Calculated properties

## WMoSe2Te2 (P3m1, no. 156), under biaxial strain of +2% in the (0001) plane
MS2 results
m_e*: 0.83 m₀

## ordered Al0.75Ga0.25Sb (P-43m, no. 215), pressure: 6 GPa
B3LYP results
calculated E_g: 1.8 eV

## cubic RbCdF3
PET-OMAD-S (machine-learned potential) results
V/N: 17 Å³/atom

## ordered PtGe0.375Si0.625 (Pm, no. 6)
DFT (PBE) results
lattice constant a: 5.713 Å
unit cell dimension b: 3.662 Å
lattice parameter c: 12.16 Å
volumetric mass density: 12.52 g cm⁻³
average nearest-neighbor distance ⟨d_NN⟩: 2.450 Å
β (conventional cell): 90.25 deg

## ordered CaCl0.4Br1.6 (P4/n, no. 85)
HSE06@PBE results
calculated E_g: 5.8 eV

## gamma-ZrH (P42/mmc, no. 131)
SevenNet-l3i5 (machine-learned potential) results
V/N: 13 Å³/atom
experimental value: volume = 13.01 Å³/atom (diffraction)

## K2NbBiO6 (Fm-3m)
MACE-MPA-0 (machine-learned potential) results
E_f: -1.9 eV atom⁻¹

## MgSiSb2 (R-3m)
DFT (PBE) results
E_f: 0.1 eV atom⁻¹

## Cd6SSe5 (C2/m, no. 12)
DFT (PBE) results
E_f: -0.5 eV atom⁻¹

## ordered Sn0.3Si0.7 (R3m, no. 160)
DFT (LDA) results
remark: doubtful: it includes the strain energy of another functional's geometry
E_f: 0.1 eV atom⁻¹

## Ga3Al3Sb3Bi2As (Cm, no. 8), pressure: 1.5 GPa
DFT (LDA) results
V/N: 27 Å³/atom

## gahnite (ZnAl2O4), under biaxial strain of +2.4% in the (001) plane
DFT (PBEsol) results
V/N: 10 Å³/atom
experimental value: unstrained ZnAl2O4 (Fd-3m): volume = 9.44 Å³/atom (diffraction)